1. trigonal PtSSe [P3m1], +1.5% biaxial strain in the (0001) plane: vdW-DF density of states within about 0.4 eV of the Fermi level 0.164 states/eV per atom
2. Al2InAs3 [Cmc21], +1.5% uniaxial strain along [001]: HSE06 hybrid DFT theoretical band gap 1.85 eV
3. C8H6N2O2Te4 [P-1]: rVV10 volume 14.6 Å³/atom
4. COSe [R3m], +3% biaxial strain in the (10-10) plane: DFT-LDA theoretical smallest direct gap 3.698 eV
5. monoclinic PbZnTe2 [C2/m]: SevenNet-0 (machine-learned potential) shear modulus (Hill average) 10.21 GPa, Young's modulus (Hill average) 26.32 GPa, Poisson's ratio (Hill average) 0.289, longitudinal speed of sound in a polycrystal 2.266 km/s, transverse speed of sound in a polycrystal 1.235 km/s, elastic Debye temperature 128.2 K
6. Ir2Co7Ni [P3m1], at 10 GPa: r2SCAN meta-GGA density of states within about 0.2 eV of the Fermi level 0.767 states/eV per atom, spin polarisation near the Fermi level -37.33 %, largest spin moment on one atom 1.970 μB
7. orthorhombic TaIr [Pnma]: r2SCAN meta-GGA (remark: doubtful) volume 16.3 Å³/atom [measured: TaIr (Pmma): volume 15.47 Å³/atom (diffraction)]
8. Ga4PAsBiSb [Pm]: PET-MAD-S 1.6+D3(BJ) (machine-learned potential) lowest optical phonon at the zone centre (negative if imaginary) 41.62 cm⁻¹
9. tetragonal TaPd4 [I4/m]: r2SCAN meta-GGA density of states within about 0.2 eV of the Fermi level 0.768 states/eV per atom
10. trigonal YLuTi2O6 [P-3m1], on the lattice of YLuAl2O6: DFT (PBEsol) density of states within about 0.2 eV of the Fermi level 0.476 states/eV per atom, spin polarisation near the Fermi level 40.02 %, largest spin moment on one atom 0.164 μB
11. Mg2SnCdSe4 [C2/m], -1.5% biaxial strain in the (010) plane: DFT (PBEsol) theoretical band gap 0.22 eV
12. In2SnF6 [Fm-3m]: PET-MAD-S 1.6 (machine-learned potential) volume 18.0 Å³/atom
13. tetragonal FeCu3Ni3 [I4mm]: r2SCAN meta-GGA magnetic moment 0.59 μB/atom
14. orthorhombic Li7Cu [Fmmm]: r²SCAN+rVV10 volume 17.5 Å³/atom
15. rhombohedral FeCoPt5 [R3m], +1.5% uniaxial strain along [0001]: DFT (PBEsol) volume 14.2 Å³/atom
16. Pb3Si13 [R3m], at 6 GPa: v2-sregTM density of states within about 0.4 eV of the Fermi level 0.154 states/eV per atom
17. orthorhombic Ta3NbN4 [Imm2], +1% biaxial strain in the (010) plane: rSCAN theoretical band gap 0.00 eV
18. chalcopyrite-type ZnGeP2, +3% uniaxial strain along [110], other dimensions held: HSE06 hybrid DFT mean distance to the nearest neighbour 2.353 Å, shortest distance from Zn to its first shell of neighbours 2.393 Å, longest distance from Zn to its first shell of neighbours 2.424 Å
19. tetragonal Mn2Cu9Sb [P4/mmm]: DFT (PBEsol) volume 12.7 Å³/atom
20. tetragonal CaFe2B2 [I4/mmm]: DFT (PBEsol) bulk modulus 89 GPa
21. UIr2 [Fd-3m]: optPBE-vdW density of states within about 0.2 eV of the Fermi level 1.568 states/eV per atom, spin polarisation near the Fermi level 40.89 %, largest spin moment on one atom 1.325 μB
22. tetragonal Ti2FeCo [P4/mmm]: PBEsol+DMFT theoretical band gap 0.00 eV
23. hexagonal MoNi3Co2 [P-6m2]: mBEEF magnetic moment 0.91 μB/atom
24. tetragonal K2LiScBr6 [P4/mbm]: M06 theoretical band gap 3.06 eV